First-principles data

We ran r2SCAN+rVV10 on Zr₅Ba₅Ge₂S₁₉ (space group #12) and found that its calculated E_g is 1.27 eV.
As measured, GeI2 (P-3m1) has a band gap of 2.59 eV (optical measurement). We ran DD-r2SCANH with spin-orbit coupling on GeI₂ (space group #166) and found that its calculated E_g is 2.77 eV.
We ran DFT-r2SCAN on YGaSeO6 (space group P312) and found that its calculated E_g is 3.49 eV.
In experiments on TiSnO3 (R-3), the band gap is 1.82 eV (powder, diffuse reflectance). We ran DFT-HSE06 on TiSnO3 (space group P-31m) and found that its calculated E_g is 2.90 eV.